Calculated properties

Task: estimate the DFT-HSE06 result for Mg2PbZnTe4 in Pm.
Answer: onset of strong absorption (10 per μm) 2.501 eV, reflectance at 589 nm 27.73 %, refractive index at 589 nm 3.225, extinction coefficient at 589 nm 0.015, refractive index at 193 nm 1.713 and extinction coefficient at 193 nm 2.157

Q: What does mBJ give for Cs₂CdSbH in P2₁/m, No. 11?
A: The onset of strong absorption (10 per μm) is 2.365 eV, the reflectance at 589 nm is 23.01 %, the refractive index at 589 nm is 2.844, the extinction coefficient at 589 nm is 0.003, the refractive index at 193 nm is 1.255 and the extinction coefficient at 193 nm is 1.392.

Q: What does LAK give for Ir4Sb4TeS3 in R3?
A: The onset of strong absorption (10 per μm) is 2.012 eV, the reflectance at 589 nm is 44.76 %, the refractive index at 589 nm is 4.960, the extinction coefficient at 589 nm is 0.625, the refractive index at 193 nm is 1.852 and the extinction coefficient at 193 nm is 2.363.

Q: What does DFT-HSE06 give for Ga4AlP5 in I-4m2 (at 6 GPa)?
A: The onset of strong absorption (10 per μm) is 3.820 eV, the reflectance at 589 nm is 26.06 %, the refractive index at 589 nm is 3.086, the extinction coefficient at 589 nm is 0.000 and the extinction coefficient at 193 nm is 3.148.

Q: What does DFT-HSE06 give for Hf₂ZrSiS₈ in P-42m, No. 111?
A: The onset of strong absorption (10 per μm) is 2.908 eV, the reflectance at 589 nm is 29.18 %, the refractive index at 589 nm is 3.312, the extinction coefficient at 589 nm is 0.334, the refractive index at 193 nm is 2.293 and the extinction coefficient at 193 nm is 2.203.

Task: estimate the DFT-r2SCAN result for Pb₂Zn₂SeTe₃ in P-4m2, No. 115 (at p = 1.5 GPa).
Answer: onset of strong absorption (10 per μm) 1.599 eV, reflectance at 589 nm 37.47 %, refractive index at 589 nm 3.881, extinction coefficient at 589 nm 1.000, refractive index at 193 nm 1.319 and extinction coefficient at 193 nm 1.762

Q: What does DFT-r2SCAN give for Sr₂HfPtO₆ in Fm-3m, No. 225 (at p = 2.5 GPa)?
A: The onset of strong absorption (10 per μm) is 4.231 eV, the reflectance at 589 nm is 15.91 %, the refractive index at 589 nm is 2.327, the extinction coefficient at 589 nm is 0.000, the refractive index at 193 nm is 2.489 and the extinction coefficient at 193 nm is 1.224.

Task: estimate the DFT-r2SCAN result for Sr₂HfTiO₆ in P4/mmm, No. 123 (at p = 10 GPa).
Answer: onset of strong absorption (10 per μm) 3.760 eV, reflectance at 589 nm 14.96 %, refractive index at 589 nm 2.261, extinction coefficient at 589 nm 0.000, refractive index at 193 nm 2.262 and extinction coefficient at 193 nm 0.544

Q: What does DFT-PBEsol give for ordered GeTe₀.₅S₁.₅ in C2, No. 5 (+0.5% uniaxial deformation along [010])?
A: The onset of strong absorption (10 per μm) is 2.048 eV, the reflectance at 589 nm is 33.89 %, the refractive index at 589 nm is 3.690, the extinction coefficient at 589 nm is 0.576, the refractive index at 193 nm is 1.960 and the extinction coefficient at 193 nm is 1.920.

Q: What does DFT-HSE06 give for Y2S3 in Fddd (on the lattice of Sc2S3)?
A: The onset of strong absorption (10 per μm) is 2.827 eV, the reflectance at 589 nm is 22.80 %, the refractive index at 589 nm is 2.828, the extinction coefficient at 589 nm is 0.000, the refractive index at 193 nm is 2.667 and the extinction coefficient at 193 nm is 1.126.
As measured, unstrained Y2S3 (P21/m) has a refractive index of 2.61 (at 589 nm, only one index listed).

Task: estimate the mTASK result for chalcopyrite CdSnAs₂.
Answer: onset of strong absorption (10 per μm) 1.841 eV, reflectance at 589 nm 35.67 %, refractive index at 589 nm 3.763, extinction coefficient at 589 nm 0.843, refractive index at 193 nm 1.741 and extinction coefficient at 193 nm 2.256
Experimentally, CdSnAs2 (I-42d) has a refractive index of 3.7 (experimental value quoted from a compilation).

Q: What does DFT-HSE06 give for W3MoO12 in I4mm (-2.4% uniaxial strain along [100])?
A: The onset of strong absorption (10 per μm) is 2.814 eV, the reflectance at 589 nm is 17.16 %, the refractive index at 589 nm is 2.414, the refractive index at 193 nm is 2.102 and the extinction coefficient at 193 nm is 1.431.

Task: estimate the MGGAC result for orthorhombic CsPbBr₃.
Answer: onset of strong absorption (10 per μm) 4.597 eV, reflectance at 589 nm 10.61 %, refractive index at 589 nm 1.966, extinction coefficient at 589 nm 0.000, refractive index at 193 nm 1.817 and extinction coefficient at 193 nm 1.349

Task: estimate the r²SCAN0 result for RbAlS2 in Ama2.
Answer: onset of strong absorption (10 per μm) 6.246 eV, reflectance at 589 nm 7.852 %, refractive index at 589 nm 1.779, extinction coefficient at 589 nm 0.000, refractive index at 193 nm 2.394 and extinction coefficient at 193 nm 0.235

Task: estimate the HSE06+D3 result for SbF₃ in Ama2, No. 40.
Answer: onset of strong absorption (10 per μm) 6.087 eV, reflectance at 589 nm 5.686 %, refractive index at 589 nm 1.626, extinction coefficient at 589 nm 0.000, refractive index at 193 nm 2.558 and extinction coefficient at 193 nm 0.870
In experiments on it, the refractive index is 1.587 (powder, at 589 nm, least principal value, grain immersion in white light).

Task: estimate the mTASK result for Ca₆W₂N₆O in R-3, No. 148.
Answer: onset of strong absorption (10 per μm) 3.062 eV, reflectance at 589 nm 16.53 %, refractive index at 589 nm 2.370, extinction coefficient at 589 nm 0.000, refractive index at 193 nm 2.349 and extinction coefficient at 193 nm 1.103

Task: estimate the HSEsol result for anorpiment (As2S3) in P-1 (at 1 GPa).
Answer: onset of strong absorption (10 per μm) 3.169 eV, reflectance at 589 nm 23.46 %, refractive index at 589 nm 2.878, extinction coefficient at 589 nm 0.000, refractive index at 193 nm 2.317 and extinction coefficient at 193 nm 2.044
When As2S3 (amorphous, glass) at ambient pressure is measured, the refractive index is 2.3815 (at 10000 nm).

Q: What does DFT-PBEsol give for NaYSSe in R3m (+3% shear strain between [0001] and [1-100])?
A: The onset of strong absorption (10 per μm) is 2.795 eV, the reflectance at 589 nm is 23.27 %, the refractive index at 589 nm is 2.864, the extinction coefficient at 589 nm is 0.000, the refractive index at 193 nm is 2.292 and the extinction coefficient at 193 nm is 1.988.

Q: What does DFT-HSE06 give for Ag6Si2O7 in P2/c (remark: doubtful: the cell may not be fully relaxed)?
A: The onset of strong absorption (10 per μm) is 2.809 eV, the reflectance at 589 nm is 16.05 % and the extinction coefficient at 589 nm is 0.053.

Task: estimate the SOGGA result for stannite Cu₂ZnGeS₄ (sheared by +3% between the [001] and [100] axes).
Answer: onset of strong absorption (10 per μm) 1.573 eV, reflectance at 589 nm 27.15 %, refractive index at 589 nm 3.002, extinction coefficient at 589 nm 0.683, refractive index at 193 nm 2.455 and extinction coefficient at 193 nm 1.986
As measured, unstrained Cu2ZnGeS4 (phase not stated) has a refractive index of 2.65 (at 886 nm, at photon energy 1.4 eV).

Q: What does HISS give for tetragonal InTe in I4/mcm, No. 140 (+2.4% uniaxial deformation along [001])?
A: The onset of strong absorption (10 per μm) is 1.963 eV, the reflectance at 589 nm is 38.08 %, the refractive index at 589 nm is 4.149, the extinction coefficient at 589 nm is 0.541, the refractive index at 193 nm is 1.165 and the extinction coefficient at 193 nm is 2.207.

Q: What does DFT-r2SCAN give for PbLaBiZrO₆ in R3, No. 146?
A: The onset of strong absorption (10 per μm) is 3.780 eV, the reflectance at 589 nm is 17.30 %, the refractive index at 589 nm is 2.425, the extinction coefficient at 589 nm is 0.000, the refractive index at 193 nm is 2.295 and the extinction coefficient at 193 nm is 1.691.

Task: estimate the DFT-HSE06 result for body-centered cubic Ag₃PO₄ (under uniaxial strain of +1.6% in the [001] direction, other dimensions fixed).
Answer: onset of strong absorption (10 per μm) 5.137 eV, reflectance at 589 nm 8.588 %, refractive index at 589 nm 1.829, extinction coefficient at 589 nm 0.008, refractive index at 193 nm 2.149 and extinction coefficient at 193 nm 0.465
Experimentally, unstrained Ag3PO4 (cubic H2_1, P-43n) has a refractive index of 1.975 (at 589 nm).

Q: What does PBE0 give for NaGaTe₂ in P-4m2, No. 115 (-1% (001) biaxial strain)?
A: The onset of strong absorption (10 per μm) is 3.614 eV, the reflectance at 589 nm is 19.33 %, the refractive index at 589 nm is 2.564, the extinction coefficient at 589 nm is 0.102, the refractive index at 193 nm is 2.583 and the extinction coefficient at 193 nm is 1.666.

Task: estimate the rMS-RPBEl result for BaAs3 in P21/c.
Answer: onset of strong absorption (10 per μm) 1.628 eV, reflectance at 589 nm 42.24 %, refractive index at 589 nm 4.225, extinction coefficient at 589 nm 1.399, refractive index at 193 nm 1.276 and extinction coefficient at 193 nm 2.312

Q: What does DFT-PBEsol give for NaLiRaSnSe₄ in I-4, No. 82 (-2.4% (001) biaxial strain)?
A: The onset of strong absorption (10 per μm) is 2.514 eV, the reflectance at 589 nm is 26.13 %, the refractive index at 589 nm is 3.091, the extinction coefficient at 589 nm is 0.043, the refractive index at 193 nm is 1.745 and the extinction coefficient at 193 nm is 2.104.

Task: estimate the DFT (LDA) result for Xe in Im-3m, No. 229 (at p = 0.5 GPa).
Answer: onset of strong absorption (10 per μm) 6.527 eV, reflectance at 589 nm 5.819 %, refractive index at 589 nm 1.636, extinction coefficient at 589 nm 0.000, refractive index at 193 nm 2.057 and extinction coefficient at 193 nm 0.138
Experiment gives Xe (solid, Fm-3m) at ambient pressure a refractive index of 1.485 (at 589 nm, 80 K).

Task: estimate the DFT-HSE06 result for K₆OSe₂ in P-3m1, No. 164 (sheared by +4.5% between the [1-100] and [0001] axes).
Answer: onset of strong absorption (10 per μm) 3.860 eV, reflectance at 589 nm 10.17 %, refractive index at 589 nm 1.936, extinction coefficient at 589 nm 0.000, refractive index at 193 nm 1.986 and extinction coefficient at 193 nm 1.513

Task: estimate the DFT-PBEsol result for gamma-Si₃N₄ in Fd-3m, No. 227 (+3% biaxial strain parallel to (111), zero out-of-plane strain).
Answer: onset of strong absorption (10 per μm) 5.256 eV, reflectance at 589 nm 17.46 %, refractive index at 589 nm 2.435, extinction coefficient at 589 nm 0.000, refractive index at 193 nm 3.271 and extinction coefficient at 193 nm 0.650
Experiment gives unstrained Si3N4 (phase not stated) a refractive index of 2.1 (single crystal, 298 K, bulk crystalline).

Task: estimate the DFT-r2SCAN result for Cu2SO3 in P21/c.
Answer: onset of strong absorption (10 per μm) 2.530 eV, reflectance at 589 nm 20.81 %, refractive index at 589 nm 2.669, extinction coefficient at 589 nm 0.140, refractive index at 193 nm 1.782 and extinction coefficient at 193 nm 0.808

Q: What does r²SCAN+rVV10 give for SnGeO₃ in P-31m, No. 162?
A: The onset of strong absorption (10 per μm) is 2.160 eV, the reflectance at 589 nm is 23.11 %, the refractive index at 589 nm is 2.797, the extinction coefficient at 589 nm is 0.365, the refractive index at 193 nm is 1.998 and the extinction coefficient at 193 nm is 0.883.

Q: What does DFT-r2SCAN give for BaCa3O12 in C2?
A: The onset of strong absorption (10 per μm) is 5.146 eV, the reflectance at 589 nm is 8.579 %, the refractive index at 589 nm is 1.828, the extinction coefficient at 589 nm is 0.000, the refractive index at 193 nm is 1.819 and the extinction coefficient at 193 nm is 0.236.